Formula  Space group  Case  Functional  Remark  Result  experiment
orthorhombic ordered Na1.5Li0.5CaNI  #69  Sb_{Ca} defect, 1-in-6 replacement  HSE06@PBE  -  theoretical largest gap near E_F 1.125 eV; theoretical HOMO-LUMO gap 1.125 eV; total spin magnetic moment of the cell 0.997 Bohr magnetons; maximum atom-resolved spin moment 0.156 Bohr magnetons  -
yttrium bromide  -  V_{Y}^0 defect in a sheet, supercell of 32 atoms  HSEsol  -  theoretical largest gap near E_F 2.803 eV; theoretical HOMO-LUMO gap 2.113 eV; total spin magnetic moment of the cell 3 Bohr magnetons; maximum atom-resolved spin moment 0.432 Bohr magnetons  -
monoclinic Hg3SeTe5Zn3  #6  Sb_{Hg} defect (site 2 of 3), 1-in-6 replacement  HSE06 hybrid DFT  -  theoretical largest gap near E_F 0.910 eV; theoretical HOMO-LUMO gap 0.000 eV  -
monoclinic calcium tungstate  #15  Ta_{Ca} defect, 1-in-4 replacement  HSE06 hybrid DFT  -  theoretical largest gap near E_F 2.682 eV; theoretical HOMO-LUMO gap 0.000 eV  -
monoclinic AsBr2Ca4P  #10  V_{Ca}^0 defect (next to 1 As, 3 Br and 2 P), supercell of 32 atoms  GW (G0W0 from r2SCAN)  -  theoretical largest gap near E_F 1.624 eV; theoretical HOMO-LUMO gap 1.016 eV  -
3R-silver gallium oxide  -  Ge_{O} defect, 1-in-14 replacement  HSE06 hybrid DFT  -  theoretical largest gap near E_F 1.193 eV; theoretical HOMO-LUMO gap 0.151 eV  undoped AgGaO2 (α, R-3m): band gap = 2.4 eV
2H-SnS2  P-3m1  Ag substituting for Sn, 1 in 9  DD-RSH-CAM  -  theoretical largest gap near E_F 0.874 eV; theoretical HOMO-LUMO gap 0.000 eV; total spin magnetic moment of the cell 0.991 Bohr magnetons; maximum atom-resolved spin moment 0.185 Bohr magnetons  SnS2 (P-3m1): band gap = 2.21 eV (single crystal, grown by chemical vapor transport)
rhombohedral AgC2N2Na  #166  Hg_{Ag} defect, 1-in-4 replacement  r2SCAN+D3(BJ)  doubtful: the moment doesn't fit the electron count, so bands are partly filled on this k-mesh  theoretical largest gap near E_F 1.980 eV; theoretical HOMO-LUMO gap 0.000 eV  -
wurtzite zinc telluride  #186  Bi_{Zn} defect, 1-in-18 replacement  HSE06 hybrid DFT  -  theoretical largest gap near E_F 1.476 eV; theoretical HOMO-LUMO gap 0.000 eV; total spin magnetic moment of the cell 1 Bohr magnetons; maximum atom-resolved spin moment 0.304 Bohr magnetons  ZnTe (P63mc): band gap = 2.3 eV (nanostructure, micro-photoluminescence of single nanowires at room temperature)
Ca2MnI6  -  sheet  r2SCAN meta-GGA  -  theoretical largest gap near E_F 3.088 eV; theoretical HOMO-LUMO gap 3.088 eV  -
monoclinic S4Ta  #15  -  MS1  -  theoretical largest gap near E_F 0.879 eV; theoretical HOMO-LUMO gap 0.879 eV  -
Zr2Pt2GaSb  Fdd2  -  DFT (PBEsol)  -  theoretical largest gap near E_F 1.090 eV; theoretical HOMO-LUMO gap 1.090 eV  -
perovskite KNiF3  Pm-3m  neutral Ni vacancy, 40-atom cell  DFT (PBEsol)  -  theoretical largest gap near E_F 0.527 eV; theoretical HOMO-LUMO gap 0.000 eV  undoped KNiF3 (cubic perovskite, Pm-3m): band gap = 6.2 eV (approximate value)
monoclinic ordered In0.5Al0.5N  #8  V_{In}^0 defect (site 2 of 3), supercell of 32 atoms  HSE12  -  theoretical largest gap near E_F 1.595 eV; theoretical HOMO-LUMO gap 1.595 eV; total spin magnetic moment of the cell 3 Bohr magnetons; maximum atom-resolved spin moment 0.580 Bohr magnetons  In0.5Al0.5N (alloy, wurtzite, P63mc): optical gap = 2.56 eV (film, sputtered on sapphire, degenerate n-type 10^20-10^21 cm-3, Burstein-Moss shifted)
1T-platinum disulfide  -  Co_{Pt} defect, 16.7% Co doping  HSE06 hybrid DFT  -  theoretical largest gap near E_F 0.551 eV; theoretical HOMO-LUMO gap 0.000 eV  undoped PtS2 (P-3m1): band gap = 0.95 eV (layer-type structure)
orthorhombic AgBHg2S4  #31  Cl_{S} defect (site 3 of 3), 1-in-16 replacement  HSE06 hybrid DFT  -  theoretical largest gap near E_F 1.552 eV; theoretical HOMO-LUMO gap 0.000 eV  -